Task: estimate the r2SCAN+rVV10 result for Y4RhAg [#216].
Answer: elastic shear modulus 26 GPa and E 68 GPa

Q: What does r2SCAN give for W (spin-restricted)?
A: The volume per atom is 15.9 Å3/atom.
Experiment gives W (Im-3m) a volume of 15.85 Å³/atom (298 K, diffraction).

Q: What does HSE06 give for LiBiGe3Te5 [#8]?
A: The computed direct gap Eg^dir is 1.07 eV and the computed band gap with SOC is 0.43 eV.

Q: What does r2SCAN+rVV10 give for LuTe3 [#63]?
A: The B0 is 48 GPa.

Task: estimate the r2SCAN result for InGa2N3 [#36].
Answer: elastic shear modulus 90 GPa and E 232 GPa

Q: What does r2SCAN give for LiPdGa2 [#225]?
A: The elastic shear modulus is 33 GPa and the E is 90 GPa.

Q: What does vdW-DF-cx give for rhombohedral Bi2Te3 [R-3m]?
A: The mass density is 7.84 g cm⁻³ and the decomposition energy ΔEd (compound minus competing phases) is -54 meV/atom.
As measured, it has a density of 7.7 g/cm³ (300 K).

Task: estimate the r2SCAN result for rock-salt YSb [Fm-3m].
Answer: volume per atom 29.9 Å3/atom
Experiment gives YSb (Fm-3m) a volume of 29.28 Å³/atom (diffraction).

Task: estimate the r2SCAN+rVV10 result for VMoB2 [Amm2].
Answer: total magnetic moment per atom 0.00 μB per atom

Q: What does RPBE give for Cu3SbSe4(102) [#121] (remark: relaxed again to a volume 9% larger than its try's)?
A: The energy of hydrogen adsorption with the revised Perdew–Burke–Ernzerhof (RPBE) functional is -0.17 eV, the OH adsorption energy (RPBE) is 0.67 eV and the RPBE adsorption energy of H relative to that of OH is -0.85 eV.

Q: What does r2SCANh give for CaMg28Cd2ZnO32 [#139]?
A: The computed band gap with SOC is 4.66 eV, the mass density is 4.08 g cm⁻³ and the decomposition energy ΔEd (compound minus competing phases) is 51 meV/atom.

Task: estimate the r2SCAN result for Sc7Hf16VN16 [#69] (spin-restricted).
Answer: volume per atom 13.8 Å3/atom

Q: What does an estimate of Ce³⁺'s light (r2SCAN+U ΔSCF and a learned potential's force constants, scaled to measurement) give for LaSi3N5 [P212121]?
A: The estimated Ce³⁺ 5d→4f emission energy is 3.07 eV.

Task: estimate the r2SCAN+rVV10 result for Li6Ba2Mg [#12].
Answer: total magnetic moment per atom 0.00 μB per atom

Q: What does r2SCAN give for ordered ZnSe0.5S0.5(110) [#122]?
A: The surface energy is 0.48 J m-2.

Q: What does r2SCAN give for ScHf5N6 [C2/m] (remark: 100% if the elements aren't told apart)?
A: The proportion of the equilibrium particle surface occupied by the dominant facet type is 67 %.

Task: estimate the r2SCAN result for MgZrNiZn3 [R3m].
Answer: formation energy -0.25 eV atom⁻¹

Q: What does r2SCAN give for Sr2Rh(0001) [#164]?
A: The E_ads(H) from r2SCAN is -0.793 eV, the r²SCAN adsorption energy of CO is -1.89 eV and the E_ads(H) − E_ads(CO) (r²SCAN) is 1.10 eV.

Q: What does r2SCAN give for DyScSb [#129] (remark: 4f levels left out)?
A: The computed bandgap is 0.00 eV.

Task: estimate the r2SCAN result for LaMg3Al8 [#156].
Answer: mass density 3.05 g cm⁻³, decomposition energy ΔEd (compound minus competing phases) 26 meV/atom, cohesive energy per atom 3.30 eV atom⁻¹ and Fermi-level density of states 0.34 per eV per atom

Q: What does r2SCAN+U give for HgNi7Al16O32 [#8]?
A: The B0 is 206 GPa.

Q: What does r2SCAN give for LaB3O6 [#15]?
A: The mass density is 4.20 g cm⁻³, the decomposition energy ΔEd (compound minus competing phases) is 7 meV/atom and the cohesive energy per atom is 6.93 eV atom⁻¹.
When it is measured, the density is 4.2 g/cm³ (single crystal, X-ray density, X-ray diffraction).

Task: estimate the r2SCAN result for hexagonal Fe3Sn.
Answer: elongation of the equilibrium crystal habit 1.325, flatness of the Wulff construction 1, proportion of the equilibrium particle surface occupied by the dominant facet type 59 %, area-averaged γ of the equilibrium crystal shape (ECS) 1.35 J m-2, 5 nm particle formation energy 0.220 eV atom⁻¹ and sphericity of the Wulff shape 0.92

Task: estimate the r2SCAN result for LaNiZn4 [P-6m2].
Answer: volume per atom 16.9 Å3/atom

Q: What does the study of doping limits (r2SCAN, against HSE06's band edges) give for Sc2CO [R-3m]?
A: The CBM energy minus n-type Fermi-level pinning energy is -0.84 eV and the p-type Fermi level limit above Ev is 0.40 eV.

Q: What does r2SCAN give for BaCe2O4(302) [#62]?
A: The surface energy is 0.85 J m-2.

Q: What does r2SCAN give for MgRu2Si [#225]?
A: The volume per atom is 13.2 Å3/atom.

Q: What does r2SCAN give for Be2Sn2SbP3 [C2]?
A: The volume per atom is 21.7 Å3/atom.

Task: estimate the r2SCAN+rVV10 result for Ca6Mg2O [Fm-3m].
Answer: elongation of the equilibrium crystal habit 1, flatness of the Wulff construction 1, area-averaged γ of the equilibrium crystal shape (ECS) 0.672 J m-2, 5 nm particle formation energy -0.551 eV atom⁻¹ and sphericity of the Wulff shape 0.96

Task: estimate the RPBE result for the (11-21) surface of CeCo3Cu2 [P6/mmm].
Answer: E_vac − EF 3.68 eV

Q: What does r2SCAN, against HSE06's band edges give for a Cr atom occupying a Si lattice site (Cr_Si) in α-quartz SiO2 [#154]?
A: The depth of the donor charge transition level from the CBM is 5.67 eV, the defect acceptor level above the valence band edge is 5.07 eV and the depth ΔE of the deepest defect level from the closer of Ec and Ev is 2.71 eV.

Q: What does r2SCAN give for Sc3PtSi3 [#62]?
A: The total magnetic moment per atom is 0.00 μB per atom.